DFT results

Formula  Space group  Case  Theory  Remark  Result  measured
La4Ag2PbGa  R-3m  +3.6% axial strain in the [11-20] direction  r2SCAN  -  cell parameter along the c axis 26.50 Å; density 7.497 g/cc; ⟨dNN⟩ 3.236 Å; min. Ag–1NN distance 3.235 Å; largest Ag–ligand distance in the first coordination shell 3.928 Å; ⟨ε⊥⟩ -1.356 %  -
WNi4  I4/m  -3% biaxial strain in the (110) plane  r2SCAN  -  cell parameter along the c axis 3.412 Å; density 12.57 g/cc; ⟨dNN⟩ 2.435 Å; min. W–1NN distance 2.457 Å; largest W–ligand distance in the first coordination shell 2.594 Å; strain perpendicular to the (110) plane 3.278 %  unstrained WNi4 (body-centred tetragonal, I4/m): a = 5.73, c = 3.55 Å
Fe2Ni7  P-62m  (10-10) plane strained biaxially by +2.4%  r2SCAN  -  cell parameter along the c axis 2.505 Å; density 8.639 g/cc; ⟨dNN⟩ 2.391 Å; min. Fe–1NN distance 2.351 Å; largest Fe–ligand distance in the first coordination shell 2.550 Å; strain perpendicular to the (10-10) plane -1.973 %  -
HfTiSnS6  R-3  +2.25% axial strain in the [11-20] direction  HSE06+D3  -  cell parameter along the c axis 35.99 Å; density 4.430 g/cc; ⟨dNN⟩ 2.482 Å; min. S–1NN distance 2.406 Å; largest S–ligand distance in the first coordination shell 2.593 Å; ⟨ε⊥⟩ -0.520 %  -
RbAgBr3  I4/m  +3% axial strain in the [100] direction  PBEsol  -  cell parameter along the c axis 10.55 Å; density 4.768 g/cc; ⟨dNN⟩ 2.790 Å; min. Rb–1NN distance 3.628 Å; largest Rb–ligand distance in the first coordination shell 3.893 Å; ⟨ε⊥⟩ -1.098 %  -
Ba3As2Sb  P-62m  (10-10) plane strained biaxially by -1.2%  HSE06  -  cell parameter along the c axis 6.553 Å; density 4.981 g/cc; ⟨dNN⟩ 3.013 Å; min. As–1NN distance 2.567 Å; largest As–ligand distance in the first coordination shell 2.567 Å; strain perpendicular to the (10-10) plane 1.063 %  -
Sb2Te3  R-3m  (10-10) plane strained biaxially by -1.5%  r2SCAN+D3(BJ)  -  cell parameter along the c axis 58.02 Å; density 6.669 g/cc; ⟨dNN⟩ 2.992 Å; min. Sb–1NN distance 2.944 Å; largest Sb–ligand distance in the first coordination shell 3.196 Å; strain perpendicular to the (10-10) plane 2.260 %  unstrained Sb2Te3 (rhombohedral, R-3m): density 6.5 g/cm³
CrMoRu6  P-6m2  +3% axial strain in the [11-20] direction  r2SCAN  -  cell parameter along the c axis 4.230 Å; density 11.42 g/cc; ⟨dNN⟩ 2.627 Å; min. Mo–1NN distance 2.640 Å; largest Mo–ligand distance in the first coordination shell 2.789 Å; ⟨ε⊥⟩ -0.790 %  -
AgSc4AlSe8  P-42m  -2.4% axial strain in the [100] direction  HSE06  -  cell parameter along the c axis 11.57 Å; density 3.830 g/cc; ⟨dNN⟩ 2.488 Å; min. Ag–1NN distance 2.676 Å; largest Ag–ligand distance in the first coordination shell 2.676 Å; ⟨ε⊥⟩ 0.985 %  -
Sr3Al2O6  I4/mmm  (100) plane strained biaxially by +1.2%  r2SCAN  -  cell parameter along the c axis 20.46 Å; density 4.763 g/cc; ⟨dNN⟩ 2.050 Å; min. Al–1NN distance 1.805 Å; largest Al–ligand distance in the first coordination shell 1.929 Å; strain perpendicular to the (100) plane -1.186 %  -
KGdTe2  R-3m  +0.5% axial strain in the [1-100] direction  PBEsol  -  cell parameter along the c axis 24.23 Å; density 5.364 g/cc; ⟨dNN⟩ 3.189 Å; min. Te–1NN distance 3.092 Å; largest Te–ligand distance in the first coordination shell 3.480 Å; ⟨ε⊥⟩ -0.140 %  unstrained KGdTe2 (R-3m): c = 24.433 Å (single crystal, single-crystal X-ray diffraction)
AlB2-type CrB2  -  -  PBEsol  doubtful  cell parameter along the c axis 2.918 Å  a = 2.97, c = 3.074 Å (AlB2 type)
Rb2Na3Br5  C2/m  +1% uniaxial strain along [001]  r2SCAN  -  cell parameter along the c axis 11.36 Å; ⟨dNN⟩ 3.001 Å  -
TaW7  P4/mmm  (100) plane strained biaxially by +2%  r2SCAN  -  cell parameter along the c axis 6.501 Å; density 18.42 g/cc; ⟨dNN⟩ 2.742 Å; min. Ta–1NN distance 2.759 Å; largest Ta–ligand distance in the first coordination shell 2.823 Å; strain perpendicular to the (100) plane -1.663 %  -
Rb4HfTe4  I-42m  -  HSE06  doubtful: two programs disagree under PBEsol  cell parameter along the c axis 14.77 Å  -
CoIn6  P4/mmm  +1% axial strain in the [100] direction  r2SCAN  -  cell parameter along the c axis 8.085 Å; density 7.649 g/cc; ⟨dNN⟩ 2.826 Å; min. In–1NN distance 2.681 Å; largest In–ligand distance in the first coordination shell 3.409 Å; ⟨ε⊥⟩ -0.311 %  -